Calculated properties

Q: What does AK13 give for HMgPRa (space group P3m1) (ε$_{biax}$ = -0.5% in the (0001) plane)?
A: The theoretical direct band gap is 3.385 eV.

Q: What does PBE0 give for GaPSSe$_{3}$ (space group P1) (cell parameters taken from GaAsSSe$_{3}$)?
A: The theoretical direct band gap is 3.841 eV.

Q: What does HSE06 give for CaMoO$_{6}$Pb$_{2}$ (space group C2/m) (cell parameters taken from Ba$_{2}$CaMoO$_{6}$)?
A: The theoretical direct band gap is 2.771 eV.

Task: estimate the N12-SX result for AgAs$_{2}$In$_{3}$Se$_{2}$ (space group P$\bar{4}$m2).
Answer: theoretical direct band gap 0.474 eV and hole conductivity effective mass (directional harmonic mean) 0.129 mₑ

Q: What does r2SCANh give for GeSi$_{6}$Sn (space group P$\bar{4}$2m) (+2.4% equibiaxial strain in (001), other strain components zero)?
A: The theoretical direct band gap is 0.842 eV.

Task: estimate the rVV10 result for S$_{2}$Se$_{4}$Zr$_{3}$ (space group P3m1).
Answer: theoretical direct band gap 0.898 eV

Q: What does HSE06+D3(BJ) give for WMoS4 (space group P-6m2) (-3% uniaxial strain along [11-20])?
A: The theoretical direct band gap is 2.082 eV.
When unstrained Mo0.5W0.5S2 (alloy, 2H, P63/mmc) is measured, the smallest direct gap is 1.94 eV (80 K, reflectance spectroscopy).

Q: What does SCAN0 give for Be$_{2}$P$_{4}$PbSn (space group I$\bar{4}$)?
A: The theoretical direct band gap is 1.870 eV.